Q: What does r2SCAN give for ordered In$_{1.75}$Ga$_{0.25}$AsBi (space group No. 6)?
A: The shortest Bi–neighbor distance in the first coordination shell is 2.728 Å and the distance from Bi to its farthest first-shell neighbor is 2.932 Å.

Q: What does rev-vdW-DF2 give for In7GaTe3Se5 (space group P3m1) (+1.5% biaxial strain in the (0001) plane)?
A: The volume per atom is 32 Å³ per atom.

Task: estimate the r2SCAN result for Zr$_{4}$RuN$_{4}$ (space group No. 87).
Answer: ΔH$_{f}$ -1.5 eV atom⁻¹

Task: estimate the HSEsol result for rutile HfO$_{2}$.
Answer: calculated electronic band gap 5.5 eV
As measured, HfO2 (phase not stated) has a band gap of 6.0 eV (gate oxide).

Q: What does PBEsol give for Rb$_{2}$AgYF$_{6}$ (space group No. 225)?
A: The onset of the high-absorption region (α ≥ 10/μm) is 6.292 eV, the reflectance R at λ = 589 nm is 5.000 %, the 589 nm refractive index is 1.576, the Im(ñ) at 589 nm is 0.000, the 193 nm refractive index is 1.939 and the Im(ñ) at 193 nm is 0.219.

Q: What does HSE06 give for MoTiSe$_{4}$ (space group No. 12) (using the HfTiSe$_{4}$ cell parameters)?
A: The calculated electronic band gap is 0.0 eV.

Task: estimate the r2SCAN result for ordered Ba$_{2.5}$Sr$_{0.5}$LaSn$_{4}$ (space group No. 139).
Answer: ΔH$_{f}$ -0.7 eV atom⁻¹

Task: estimate the PBEsol result for Ca$_{4}$ZnCu$_{5}$Sn$_{2}$ (space group No. 38).
Answer: ΔH$_{f}$ -0.3 eV atom⁻¹

Q: What does r2SCAN give for Li$_{4}$UO$_{5}$ (space group No. 87) (+2.25% equibiaxial strain in (001))?
A: The static dielectric constant ε$_{0}$ is 17.

Task: estimate the mBEEF result for VMoO$_{5}$ (space group No. 85) (remark: doubtful).
Answer: ΔH$_{f}$ -2.4 eV atom⁻¹

Q: What does HSE06 give for CaHfPb$_{2}$O$_{6}$ (space group No. 99) (using the BaHfPb$_{2}$O$_{6}$ cell parameters)?
A: The mean nearest-neighbour (NN) spacing is 2.154 Å.

Q: What does HSE06 give for TiTaGe2Si2 (space group F222)?
A: The Debye temperature from elastic constants is 522.7 K.

Task: estimate the SevenNet-l3i5 (machine-learned potential) result for Zr$_{2}$Mo$_{2}$CrC$_{5}$ (space group No. 160) (-2% axial strain in the [0001] direction).
Answer: volume per atom 11 Å³ per atom

Task: estimate the PBEsol result for Ba3Cr2O8 (space group R-3m) (+2.25% biaxial strain in the (10-10) plane).
Answer: density of states within about 0.4 eV of the Fermi energy 0.398 states/eV per atom, degree of spin polarisation around E$_{F}$ 97.99 %, highest spin moment of any atom 0.701 μ_B, E$_{strain}$ 5.857 meV atom⁻¹ and average in-plane stress (tensile positive) 2.589 GPa

Task: estimate the PET-OMat-S (machine-learned potential) result for SnNi$_{2}$AuIn$_{2}$ (space group No. 65) (remark: without LO-TO splitting).
Answer: highest Γ-point phonon frequency 222 cm-1

Task: estimate the HSE06+D3 result for CO2 (space group R-3c) (at 4 GPa).
Answer: volume per atom 12 Å³ per atom
In experiments on CO2 (Pa-3) at ambient pressure, the volume is 14.82 Å³/atom (150 K, diffraction).

Q: What does HSE06 give for RbB$_{3}$S$_{5}$ (space group No. 1)?
A: The electron band mass is 1.11 m0.

Task: estimate the PET-MAD-S 1.6 (machine-learned potential) result for TiW2Al5 (space group P4/mmm).
Answer: volume per atom 15 Å³ per atom

Task: estimate the r2SCAN result for MnCdGe2As4 (space group I-4).
Answer: volume per atom 24 Å³ per atom

Q: What does LDA give for CoMn (space group No. 156) (-2.4% equibiaxial strain in (10$\bar{1}$0))?
A: The density of states within about 0.2 eV of the Fermi energy is 1.614 states/eV per atom, the ⟨v$_{F}$⟩ is 2.165 10⁵ m/s, the degree of spin polarisation around E$_{F}$ is -3.41 % and the highest spin moment of any atom is 0.460 μ_B.

Task: estimate the PET-MAD-S 1.6+D3(BJ) (machine-learned potential) result for C$_{4}$H$_{3}$BrN$_{2}$ (space group No. 14).
Answer: volume per atom 12 Å³ per atom
Experimentally, C4H3BrN2 (P21/c) has a volume of 12.61 Å³/atom (193 K, diffraction).

Q: What does PET-OMAD-S (machine-learned potential) give for LaInMgTeSe$_{2}$ (space group No. 6)?
A: The frequency of the lowest Γ-point optical mode (negative values denote imaginary frequencies) is 24.70 cm-1.

Q: What does r²SCAN+D3(BJ) give for As2S2Se (space group R-3m)?
A: The bulk elastic modulus is 42 GPa.

Task: estimate the r²SCAN+D3(BJ) result for Mg$_{2}$AuInS$_{4}$ (space group No. 121) (+1% equibiaxial strain in (001)).
Answer: calculated minimum direct band gap 1.585 eV

Q: What does PBEsol give for Sr$_{2}$Pd$_{3}$CuBi$_{4}$ (space group No. 115) (-0.8% axial strain in the [100] direction)?
A: The density of states within about 0.2 eV of the Fermi energy is 0.447 states/eV per atom, the E$_{strain}$ is -0.037 meV atom⁻¹ and the σ (uniaxial, tension positive) is -0.194 GPa.

Q: What does r2SCAN give for LaY2In3Se6 (space group C2/c)?
A: The volume per atom is 30 Å³ per atom.

Task: estimate the SevenNet-0 (machine-learned potential) result for Ba$_{2}$TiSnS$_{6}$ (space group No. 99) (remark: doubtful: it relaxed to a cell whose proportions differ from the given one's by over 8%).
Answer: ΔH$_{f}$ -1.3 eV atom⁻¹

Q: What does HSE06 give for Pb4As2O (space group I4mm) (on the lattice of Ba4As2O)?
A: The calculated electronic band gap is 0.5 eV.

Q: What does SOGGA give for Cd2Pb2SeTe3 (space group Amm2)?
A: The onset of the high-absorption region (α ≥ 10/μm) is 1.657 eV, the reflectance R at λ = 589 nm is 37.76 %, the 589 nm refractive index is 3.670, the Im(ñ) at 589 nm is 1.332, the 193 nm refractive index is 1.177 and the Im(ñ) at 193 nm is 1.808.

Task: estimate the PET-OMat-S (machine-learned potential) result for Cu2CdSnSe4 (space group Pmm2) (remark: without LO-TO splitting).
Answer: highest Γ-point phonon frequency 212 cm-1

Q: What does PBEsol give for CsTlIn$_{2}$ICl$_{3}$ (space group No. 8)?
A: The directionally averaged hole effective mass (harmonic mean) is 0.972 m0, the maximum phonon frequency at Γ (simulation cell) is 189.2 cm-1 and the energy per atom referenced to the Pm atomic arrangement is -11.44 meV atom⁻¹.

Task: estimate the HSE06+D3(BJ) result for Pt5PdS12 (space group C2/m) (+1.6% uniaxial strain along [100], other dimensions held).
Answer: electron band mass 0.35 m0